Computed values

Formula; Symmetry; Case; Method; Result; experiment
TiFe14Ga; Cmmm; -; r2SCAN; mean atomic volume 12.0 A^3/atom; -
monoclinic Ba2BiTaO6; -; -; r2SCAN; "G-modulus 46 GPa; Young modulus 125 GPa"; -
BIT; Cc; -; PBEsol+DMFT at 600 K; magnetic-ion character at the poorer band edge in DMFT, set to 0 if gapless or if a wide band determines the gap 0.00 %; -
Y6MgSi2Se14; P3; -; r2SCAN; magnetic moment 0.00 μ_B/atom; -
iron monoaluminide; P4/mmm; -; r2SCAN with spin-orbit coupling in second variation; orbital contribution μL to the moment of the most magnetic atom in r²SCAN 0.051 Bohr magnetons; -
RbInTe2; I4/mcm; -; G0W0@r2SCAN; "minimum over k of Ec(k) − Ev(k) in r2SCAN-based G0W0 2.76 eV; energy difference between the lowest direct and fundamental quasiparticle gaps (G₀W₀, r²SCAN starting point) 0.31 eV"; -
Fe2CuGe2; Pmma; compare: mixture; RPBE; "V0 (RPBE) 13.84 A^3/atom; E_form (GGA-RPBE) -0.063 eV per atom; highest RPBE on-site magnetic moment 1.76 Bohr magnetons"; volume = 13.39 Å³/atom (diffraction)
Cu2FeO4; Imma; -; r2SCAN+U+rVV10; formation enthalpy -0.97 eV per atom; -
Ti2MoAu; P4/mmm; -; r2SCAN; "G-modulus 46 GPa; Young modulus 126 GPa"; -
LuNiC2; Amm2; (100) facet, non-spin-polarized; r2SCAN; surface energy per unit area 1.96 J m⁻²; -
BaHf(PO4)2; P-3m1; -; HSE06; computed smallest direct band-gap energy Eg,dir 6.38 eV; -
iron cobaltite; Imma; -; r2SCAN; mean atomic volume 9.9 A^3/atom; -